Computed values

Experiment gives Cu2 Si2 Sr1 (I4/mmm) a volume of 17.64 Å³/atom (diffraction).
Task: estimate the DFT (PBEsol) result for Cu2 Si2 Sr1 (I4/mmm).
Answer: mean atomic volume 17 Å3/atom